DFT results

Crystal  Symmetry  System  Functional  Result  experiment
layered Li2MnO3  C2/m  +3% biaxial strain in the (001) plane  DFT-LDA  hole effective mass (harmonic mean over directions) 2.974 m_e; largest local spin magnetic moment μ$_{spin}$ 2.540 μB; elastic strain energy 13.40 meV per atom; avg. in-plane stress (+ = tension) 9.370 GPa  unstrained Li2MnO3 (C2/m): ordered moment 2.345 μB (for Mn, 6 K, neutron powder diffraction)
ZrHfS$_{4}$  -  sheet, strained +1.5% along both in-plane axes  r2SCAN meta-GGA  hole effective mass (harmonic mean over directions) 0.284 m_e; elastic strain energy 5.091 meV per atom; average in-plane stress (tensile positive) 1.433 N/m  -
AlBNAs  P-6m2  -  PBE0  computed lowest direct band-gap energy E$_{dir}$ 1.625 eV  -
3R-molybdenum disulphide  R3m  +1.5% [0001]/[11-20] shear strain  DFT-LDA  computed band gap 0.66 eV  -